Computed values

Formula  Space group  System  Method  Result  experimental value
MgZr₂Pt intermetallic  P4mm, tetragonal  (110) facet, 11.7 Å slab  r2SCAN+SOC  computed band gap E_g 0.0 eV  -
AgIn₄ intermetallic  I4/m, tetragonal  (110) facet, 4.9 Å slab  PBEsol  surface energy σ 0.5 J/m^2  -
Au₆Zn₈Sn intermetallic  R3̄, rhombohedral  neutral Sn self-interstitial, 30 atoms per supercell  HSE06  average DOS within approximately ±0.4 eV of the Fermi level 0.192 states/eV per atom  -
MnNi2  I41/amd  -  LDA  average DOS within approximately ±0.4 eV of the Fermi level 1.134 states/eV per atom; spin polarisation near the Fermi level 26.42 %; maximum atom-resolved spin moment 2.900 μ_B  -
AuAgIn  -  (001) film, about 9 Å thick, with Cu for the outermost Au  PBEsol  avg. NN distance r_NN 2.641 Å; thickness d from the bottommost to the topmost atom 6.416 Å; nearest-neighbour distance from a substitution site to the rest of the slab 2.637 Å  -
ordered In₀.₈Ga₀.₂N  I4̄, tetragonal  substitutional Si impurity at the N site (next to 4 In), 1-in-15 replacement  PBEsol  M_tot per cell 1.073 μ_B; maximum atom-resolved spin moment 0.225 μ_B  -
ordered Sn₀.₆Ge₀.₄SSe  Cm, monoclinic  free-standing 2D crystal, 1L nanosheet  HISS  computed E_g^dir 1.448 eV  -
Ra₂BiSb₃O₁₂  C2, monoclinic  -  PBEsol  mixing energy relative to RaBi₂O₆ and RaSb₂O₆ in the P3̄1m structure 2.258 meV per atom  -
ordered PbS₀.₂₅Se₀.₅Te₀.₂₅  P1̄, triclinic  -  mBJ  computed largest eigenvalue gap in the neighborhood of the Fermi level 1.083 eV; computed HOMO-LUMO energy gap ΔE_HL 1.083 eV  -
Ga5As4Sb  I-4m2  -  r2SCAN  V/N 24 A^3/atom  -
K₄InBr₂Cl₃  C2/m, monoclinic  -  SCAN+rVV10  computed band gap E_g 3.6 eV  -
Cs2CuMnI2Cl4  Fmmm  -  M06-SX  maximum atom-resolved spin moment 4.527 μ_B  -
U₂RhC₂ (uranium rhodium carbide)  I4/mmm, tetragonal  -  PBEsol  cell parameter a 3.419 Å; cell length c 12.32 Å; mass per unit volume 13.91 g/cm³; avg. NN distance r_NN 2.173 Å; closest atom–atom distance 2.111 Å  a = 3.464 Å (filled MoSi2 type)
monoclinic Gd₂O₃  -  substitutional Sc impurity at the Gd site (site 1 of 3), 1-in-12 replacement  PBEsol  computed largest eigenvalue gap in the neighborhood of the Fermi level 2.872 eV; computed HOMO-LUMO energy gap ΔE_HL 2.872 eV  Gd2O3 (C2/m): optical gap 5.1 eV (roughly, at an unstated temperature, by electron energy-loss spectroscopy, on a thinned polycrystal)
YAlO₃ perovskite  -  substitutional Mo impurity at the Al site, 1-in-8 replacement  PBEsol  M_tot per cell 3 μ_B  -
HgTlCl (mercury thallium chloride)  -  (100) thin film, thickness: approx. 9 Å, indexing: ordered cell, substitution: I for outermost Cl  LDA  electron affinity 4.4 eV  -